How well do first-principles methods describe MoSe2 (P63/mmc)?

### Electronic dielectric constant
| source | value | notes |
|---|---|---|
| HSE06+D3 | 13.3 | calculated |
| experiment | 17.1 | 2H, in the basal plane, infrared reflectivity |

### Direct gap
| source | value | notes |
|---|---|---|
| HSE06+D3 | 2.01 eV | calculated |
| experiment | 1.69 eV | smallest direct gap, 2H, single crystal, 77 K, A exciton series limit, E perpendicular to c, exciton absorption series |
| experiment | 1.42 eV | smallest direct gap, bulk |
| experiment | 1.55 eV | smallest direct gap, single crystal, 300 K, A exciton transition energy, exciton binding not added, piezoreflectance |
| experiment | 1.54 eV | smallest direct gap, spectroscopic ellipsometry |

### Density
| source | value | notes |
|---|---|---|
| HSE06+D3 | 7.46 g/cm³ | calculated |
| experiment | 6.9806 g/cm³ | hexagonal, single crystal |